First-principles data

Task: estimate the r2SCAN meta-GGA result for a neutral Mg-on-In antisite defect in Mg3Pd4In2 (space group P-3m1, #164) (36-atom cell, from the pure elements).
Answer: defect formation enthalpy ΔHf 0.01 eV

Task: estimate the DFT (PBEsol) result for MgHf4InC2 (space group P-6m2, #187).
Answer: DOS within ~0.4 eV of EF 0.471 states/eV per atom

Task: estimate the HSEsol result for the (11-20) facet of Mo2CoNi2Si4 (space group P-3m1, #164) (3.8 Å film) (remark: doubtful: it includes the strain energy of another functional's geometry).
Answer: surface energy γ 1.96 J m⁻²

Q: What does AM05 give for Tl substituting for Sn in rock-salt SnSe (space group Fm-3m) (1 in 16) (remark: doubtful: it includes the strain energy of another functional's geometry)?
A: The substitution energy is 0.11 eV.

Q: What does r²SCAN+rVV10 give for CoAlF6 (space group R-3) (remark: doubtful: the run may have ended in a false, metastable or unconverged electronic or spin state)?
A: The DOS within ~0.4 eV of EF is 0.346 states/eV per atom, the degree of spin polarisation around EF is -100 % and the largest single-site spin moment (m_max) is 3.230 μB.

Task: estimate the HSE06 hybrid DFT result for Zn on the Mg site in MgLaNi2P2 (space group P-3m1, #164) (1 in 4).
Answer: DOS within ~0.4 eV of EF 0.333 states/eV per atom

Q: What does DFT (PBEsol) give for the (11-20) facet of hexagonal uranium disilicide (4.0 Å film)?
A: The total magnetic moment per atom is 0.65 μB per atom.

Task: estimate the PBEsol+D3 result for Sn on the Ga site in GaAl2AsSb2 (space group I-4m2, #119) (1 in 5) (remark: doubtful: it includes the strain energy of another functional's geometry).
Answer: substitution energy 1.09 eV

Task: estimate the r²SCAN+SOC result for Sb on the Te site in ordered Hf0.5Ti0.5Se1.5Te0.5 (space group P3m1, #156) (1 in 4) (remark: doubtful: it includes the strain energy of another functional's geometry).
Answer: substitution energy 1.34 eV

Task: estimate the vdW-DF2 result for spinel manganese(IV) oxide (remark: not the ground state).
Answer: largest single-site spin moment (m_max) 2.735 μB
In experiments on MnO2 (rutile, P42/mnm), the ordered moment is 2.34 μB (for Mn, neutron scattering).

Task: estimate the HISS result for a neutral Ga-on-Pd antisite defect in CaPtPdGa2 (space group P4/nmm, #129) (30-atom cell).
Answer: DOS within ~0.4 eV of EF 0.377 states/eV per atom

Q: What does r2SCAN meta-GGA give for Pb4SnSe5 (space group Immm, #71)?
A: The formation energy per atom is -0.62 eV per atom.